Simulation summary

## Pb5SnFe6 (space group Imm2, no. 44)
SevenNet-l3i5 (machine-learned potential) results
atomic volume: 19.9 Å3/atom

## HfZrO4 (space group Pmmn), +1.5% shear strain between [010] and [100]
r²SCAN results
remark: without LO-TO splitting
highest-frequency Γ mode without LO–TO splitting: 669 cm-1

## InBN2 (space group P-4m2, no. 115)
GGA-PBEsol results
orientationally averaged effective hole mass (harmonic average): 0.294 mₑ
G_VRH: 114.5 GPa
polycrystalline Young's modulus (Hill): 292.6 GPa
elastic stiffness coefficient c11: 399.8 GPa
elastic stiffness coefficient c12: 73.44 GPa

## CuBS2 (space group I-42d, no. 122)
r²SCAN+D3(BJ)-ATM results
atomic volume: 13.9 Å3/atom

## Pt2NbS2Se4 (space group P3m1, no. 156)
revTPSS results
DOS within ~0.2 eV of E_F: 0.345 states/eV per atom

## LiPF6 (space group Fm-3m, no. 225)
GGA-PBEsol results
formation energy per atom: -2.79 eV per atom
observed: LiPF6 (R-3): formation enthalpy -2296 kJ/mol, or -2.975 eV/atom (298.15 K)

## HfZnS3 (space group R-3c, no. 167)
GGA-PBEsol results
orientationally averaged electronic relative permittivity ε_r,∞: 9.841
direction-averaged n(0): 3.137

## Ga2Al2TeSe2S (space group Pm, no. 6)
rev-vdW-DF2 results
orientationally averaged effective hole mass (harmonic average): 0.398 mₑ

## MgPbSe2 (space group Pmn21)
PET-OMAD-S (machine-learned potential) results
atomic volume: 25.9 Å3/atom

## B5P2AsSb2 (space group R3m, no. 160)
GGA-PBEsol results
remark: doubtful: the gap is so narrow that the bands may be inverted
CBM effective mass: 0.35 mₑ

## SnGe3Si6 (space group R3m, no. 160), +1.2% biaxial strain in the (0001) plane
LDA results
atomic volume: 22.3 Å3/atom

## CaRbSbCl6 (space group P312, no. 149)
MACE-MPA-0+D3(BJ) (machine-learned potential) results
lowest optical phonon frequency at Γ (imaginary shown as negative): 18.98 cm-1

## VTiSeTe3 (space group P3m1, no. 156)
r²SCAN+rVV10 results
atomic volume: 25.6 Å3/atom

## GaAgSSe (space group C2/m, no. 12), on the lattice of InGaSSe
r²SCAN+rVV10 results
DOS within ~0.2 eV of E_F: 0.471 states/eV per atom

## Nb4GeSiN2 (space group P-6m2)
N12 results
atomic volume: 13.5 Å3/atom

## Ti2InN (space group P63/mmc)
HSE results
formation energy per atom: -1.16 eV per atom

## Cu2Te2S (space group C2/m, no. 12), +3% biaxial strain in the (001) plane
vdW-DF-cx results
DOS within ~0.2 eV of E_F: 0.499 states/eV per atom
E_strained − E_unstrained: 3.595 meV/atom
average of the two in-plane principal stresses (tension taken as positive): 0.680 GPa

## zinc blende GaN, -3% biaxial strain in the (110) plane
rMS-RPBEl results
atomic volume: 11.0 Å3/atom
observed: unstrained GaN (P63mc): volume 11.52 Å³/atom (diffraction)

## CdBe2Se3 (space group Cc, no. 9)
GGA-PBEsol results
orientationally averaged electronic relative permittivity ε_r,∞: 6.725
direction-averaged n(0): 2.593

## MgLiKSe2 (space group I-4m2, no. 119)
GW (G₀W₀@HSE06) results
calculated minimum direct energy gap: 4.573 eV

## La3PS2 (space group C2/m, no. 12)
HSEsol results
calculated band gap: 0.00 eV

## K2NiF4-type MgRb2F4, +3% uniaxial strain along [100], other dimensions held
GGA-PBEsol results
E_strained − E_unstrained: 3.513 meV/atom
σ_uniaxial (tensile > 0): 2.215 GPa

## PdRh (space group P3m1, no. 156)
r²SCAN results
atomic volume: 14.3 Å3/atom

## CaSrSb (space group I4/mmm, no. 139)
MACE-MPA-0+D3(BJ) (machine-learned potential) results
elastic stiffness coefficient c44: 21.06 GPa
Voigt-Reuss-Hill Poisson ratio ν_VRH: 0.209
longitudinal sound velocity v_l (polycrystalline): 4.082 km s⁻¹
transverse sound velocity v_t of the polycrystalline aggregate: 2.475 km s⁻¹
elastic Debye temperature θ_D: 253.3 K